compound  space group  system  functional  remark  result  experiment
C1 Ge1 Si3  R3m  gallium-on-silicon substitution (Ga(Si)) (site 3 of 6), 1 out of 18  DFT (r2SCAN)  doubtful  substitution energy 0.6 eV  -
KNaCa2Br6  R3  -  PET-OMAD-S (machine-learned potential)  -  energy of formation -2.0 eV per atom  -
Ba2 Pt5 Si1  I4mm  indium-on-silicon substitution (In(Si)), 1 out of 4  DFT-PBEsol  -  density of states within about 0.4 eV of the Fermi level 0.388 states/eV per atom  -
Au4 Ga3 Y2 Zn1  P-4m2  -  DFT (r2SCAN)  -  lattice constant a 4.291 Å; lattice constant c 10.59 Å  -
Ag1 Br2 Cs1  P4/nmm  -  DFT-PBEsol  -  volume 34 Å³ per atom  Ag1 Br2 Cs1 (Cmcm): volume 33.86 Å³/atom (diffraction)
O10 Ta1 V3  P-4m2  nitrogen-on-oxygen substitution (N(O)) (next to 1 V), doped with 5% nitrogen  r²SCAN+D3(BJ)  -  lattice constant a 6.594 Å; lattice constant c 4.095 Å; mean distance from the doped site to its nearest neighbour 1.684 Å; change in volume per atom -2.035 %  -
Mo3 Se1 Te7 V1  P3m1  iodine-on-tellurium substitution (I(Te)) (site 6 of 7), 1 out of 21  r²SCAN+rVV10  -  lattice constant a 3.540 Å; lattice constant c 27.96 Å; mean distance from the doped site to its 3 nearest neighbours 2.735 Å; change in volume per atom 0.847 %  -
(100)-oriented Ir2 Si2 Sr1 surface  P4/nmm  4.1 Å thick layer  DFT (r2SCAN)  -  mean distance to the nearest neighbour 2.486 Å; distance between the film's outermost nuclei 2.585 Å; shortest distance between two atoms 2.335 Å  -
Ba2 O7 P1 V1  Cm  neutral native barium interstitial (Ba(i)), 33 atoms/cell  evGW0@r²SCAN  doubtful  calculated widest gap near the Fermi level 3.459 eV  -
Cu3Ge  I4/mmm  (100) surface, 11.0 Å film  HISS  -  work function 4.7 eV  Cu3Ge (ε1, orthorhombic, Pmmn): work function 4.47 eV (film, epitaxial on c-plane sapphire, average, calibrated against HOPG, KPFM)
Ni6In2C  Fm-3m  neutral C interstitial, 36-atom cell  r²SCAN+rVV10  -  density of states within about 0.4 eV of the Fermi level 0.550 states/eV per atom  -
Pt2SSe3  -  neutral Pt vacancy (next to 2 S and 4 Se) in a sheet, 24-atom cell  hybrid DFT (HSE06)  -  ionization potential 5.8 eV  -